Calculated properties

Q: What does DFT-PBEsol give for Hf4N2PSn (space group P-6m2)?
A: The elastic constant C33 is 314.7 GPa, the elastic constant C44 is 128.2 GPa, the Poisson's ratio (Hill) is 0.266, the aggregate compressional wave velocity VP is 5.093 km/s, the vt (polycrystal) is 2.876 km/s and the Debye temperature derived from elastic moduli is 383.4 K.

Task: estimate the DD-RSH-CAM result for MgWO4 (space group I41/a).
Answer: calculated E_gap 5.80 eV
Experiment gives MgWO4 (P2/c) an optical gap of 4.17 eV (at an unstated temperature, by ultraviolet–visible spectroscopy, on a sample made by solid-state reaction).